Cu2CdGeTe2S2 [C2] by HSEsol -> volume 23 Å³ per atom
cubic Ba4O3 [Pm-3m, no. 221] by optB86b-vdW -> volume 24 Å³ per atom
orthorhombic ordered GdI0.5Cl2.5 [Amm2, no. 38] by DFT (r2SCAN) -> volume 29 Å³ per atom
orthorhombic Pb2Pd3Te2 [Pmmn, no. 59] by DFT (r2SCAN) -> volume 24 Å³ per atom; vs experiment: volume = 23.04 Å³/atom (diffraction)